DFT results

* Hf2Pt2GaSb (I-42d): mTASK directionally averaged hole effective mass (harmonic mean) 0.338 mₑ
* K2Li2SeTe (#99), uniaxially strained by +2.4% along [110]: PET-OMat-S (machine-learned potential) lowest q = 0 optical phonon frequency ν_opt (minus sign if imaginary) 77.02 cm⁻¹
* GaAl3NAs3 (#156): r²SCAN mean atomic volume 19 Å³/atom
* La3AuGa2 (P4/mmm), -0.75% biaxial strain in the (001) plane: r²SCAN mean atomic volume 27 Å³/atom
* InGaZnO4 (#160), under +4.5% shear between [0001] and [11-20]: r2SCAN+D3(BJ) calculated Eg 1.7 eV [measured: unstrained InGaZnO4 (R-3m): band gap = 3.5 eV (single crystal)]
* magnesite (MgCO3), uniaxially strained by -3% along [1-100]: ωB97X calculated Eg 12.6 eV
* VP (#109), lattice fixed to that of WP: PET-OMat-S (machine-learned potential) (remark: without LO-TO splitting) ω_max(Γ) 339 cm⁻¹
* HgO (R3m): PET-OMAD-S (machine-learned potential) mean atomic volume 17 Å³/atom [measured: HgO (Imm2): volume = 16.13 Å³/atom (diffraction)]
* CdHg4Se3Te2 (#44), -0.8% (001) biaxial strain: r²SCAN mean atomic volume 32 Å³/atom
* Cu2GeSeTe2 (Cmc21): PET-OMat-S (machine-learned potential) formation energy -0.1 eV/atom
* Fr2AsCl5 (#107): GGA-PBEsol lowest q = 0 optical phonon frequency ν_opt (minus sign if imaginary) 29.01 cm⁻¹, orientationally averaged electronic relative permittivity εr,∞ 3.002, directionally averaged long-wavelength refractive index 1.733, birefringence (ne − no) -0.124
* BeZn3S2Se2 (Pm): GGA-PBEsol mean atomic volume 19 Å³/atom
* A15 Mo3Al (#223): PBEsol+DMFT calculated Eg 0.0 eV [measured: band gap = 0 eV (A15, a metal, no gap)]
* Ba3Ti2O7 (#42), uniaxially strained by -1.5% along [010]: r2SCAN+D3(BJ)+SOC elastic strain energy 1.712 meV per atom, longitudinal stress in uniaxial tension (+) or compression (−) -2.605 GPa
* D019 Ni3In, +3% (11-20) biaxial strain: WC calculated Eg 0.0 eV [measured: unstrained Ni3In (P63/mmc): band gap = 0 eV (a metal, no gap)]
* RbKSn2Sb2 (#99): MACE-MPA-0 (machine-learned potential) formation energy -0.3 eV/atom
* Ca3SiO (#74), +2% equibiaxial strain in (001), other strain components zero: SCAN0 calculated Eg 1.3 eV [measured: unstrained Ca3SiO (Imma): band gap = 0.87 eV (powder, diffuse reflectance)]
* MgCdS2 (P-4m2), -3.6% biaxial strain in the (001) plane, other dimensions held: r²SCAN elastic strain energy 28.09 meV per atom, mean biaxial stress (tension positive) -5.434 GPa
* Rb2TiF4Cl2 (#12): TM calculated smallest valence-to-conduction band gap at the same k-point 3.478 eV
* Cd6S2TeSe3 (#8): Stillinger-Weber (force field) bulk modulus B0 54 GPa
* Na2MgZrTe4 (#10): r²SCAN cell length a 7.391 Å, unit cell dimension b 4.231 Å, cell parameter along the c axis 7.838 Å, density 4.791 g/cm³, mean nearest-neighbour distance 2.999 Å, cell angle beta (conventional cell) 108.2 deg
* Ag2GeS2Se (#36): HSE calculated Eg 1.5 eV
* TiNbWN3 (#8): r²SCAN N(E) within ~0.2 eV of EF 0.070 states/eV per atom
* Cs2PbF2At2 (#139), under 1.5 GPa pressure: GGA-PBEsol (remark: without LO-TO splitting) ω_max(Γ) 153 cm⁻¹